Simulation summary

formula & space group & functional & result & experiment \\
\hline
La$_{2}$Pt$_{3}$GaAl$_{4}$ intermetallic & P-4m2 & DFT (r2SCAN) & colour CIELAB (L*) 78; colour CIELAB (a*) 6; colour CIELAB (b*) 3; colour CIELAB (C*) 6 & - \\
Y$_{2}$Ni$_{3}$Ga$_{5}$ intermetallic & Ibam & DFT (r2SCAN) & electrons per atom (filled shells, Y 4d) 2.1; band centre from the Fermi level (filled shells, Y 4d) -2.60 eV; electrons per atom (filled shells, Ni 3d) 8.8; band centre from the Fermi level (filled shells, Ni 3d) -2.07 eV; electrons per atom (filled shells, Ga 4s) 1.1; band centre from the Fermi level (filled shells, Ga 4s) -6.79 eV & - \\
skutterudite LaRu$_{4}$Sb$_{12}$ & - & DFT (r2SCAN) & states at the Fermi level per eV per atom of its element (La 5d) 0.16; states at the Fermi level per eV per atom of its element (La 4f) 0.21; states at the Fermi level per eV per atom of its element (Ru 4d) 0.51; states at the Fermi level per eV per atom of its element (Sb 5s) 0.011; states at the Fermi level per eV per atom of its element (Sb 5p) 0.44 & - \\
CuGaAl$_{4}$Se$_{8}$ (copper gallium aluminum selenide) & P-42m & DFT (r2SCAN) & shear modulus 26.8 GPa; Young's modulus 67.2 GPa; Poisson ratio 0.25; density 4.34 g/cm³; hydrostatic bulk modulus 45.2 GPa; universal anisotropy index 0.93 & - \\
NaAc$_{2}$OsO$_{6}$ (sodium actinium osmium oxide) & P2$_{1}$/c & DFT (r2SCAN) & energy of formation -2.65 eV per atom & - \\
normal spinel Mg$_{2}$O$_{4}$Ti & - & DFT (r2SCAN) & field gradient's asymmetry (O) 0.00; quadrupole coupling size (O) 1.52 MHz; highest NQR line (O) 0.455 MHz & - \\
FeO$_{12}$P$_{4}$ & C2/c & r²SCAN+U & largest spin moment within a sphere 4.09 μB & - \\
CsFeF$_{3}$ (cesium iron fluoride) & Cmmm & r²SCAN+U & volume 15.6 Å³ per atom & CsFeF3 (P63/mmc): volume = 16.31 Å³/atom (diffraction) \\
BaSr$_{3}$Te$_{4}$ (barium strontium telluride) & Pm-3m & r²SCAN+rVV10 & mean Bader basin volume (Ba) 27.6 Å³; mean Bader basin volume (Sr) 21.3 Å³; mean Bader basin volume (Te) 54.5 Å³ & - \\
BaSr2CaSe4 & P2/m & r²SCAN+rVV10 & hole mass (at 2° from [10−1]) 0.92 m_e; hole mass (across that direction) 0.79 m_e & - \\
RbCuAu2S2 & C2/m & r²SCAN+rVV10 shifted to the HSE06 gap & refractive index at 589 nm (at 11° from c) 2.36; refractive index at 589 nm (at 11° from a) 2.78; refractive index at 589 nm (along b) 2.87 & - \\
Cu$_{5}$Au$_{2}$Si (copper gold silicide) & I4/mmm & DFT (r2SCAN) & volume 13.1 Å³ per atom & - \\